Re₃Ni₃IrPt intermetallic in P6̄m2 by DFT-r2SCAN → bulk modulus 316 GPa
filled skutterudite Fe₄KSb₁₂ by DFT-r2SCAN → largest atomic moment 1.68 μB, magnetisation 0.00 T, size of the spin polarisation at Fermi level 0.0 %, lead of parallel spins over the best other order -53 meV per magnetic atom
Mn₂PSe in C2 by r2SCAN+rVV10 → largest atomic moment 3.89 μB, magnetisation 0.00 T, size of the spin polarisation at Fermi level 0.0 %, lead of parallel spins over the best other order -23.7 meV per magnetic atom
SrNb2V2O11 in Cm by DFT-HSE06 → computed band gap 3.7 eV [observed: band gap = 2.01 eV (powder, UV-vis diffuse reflectance)]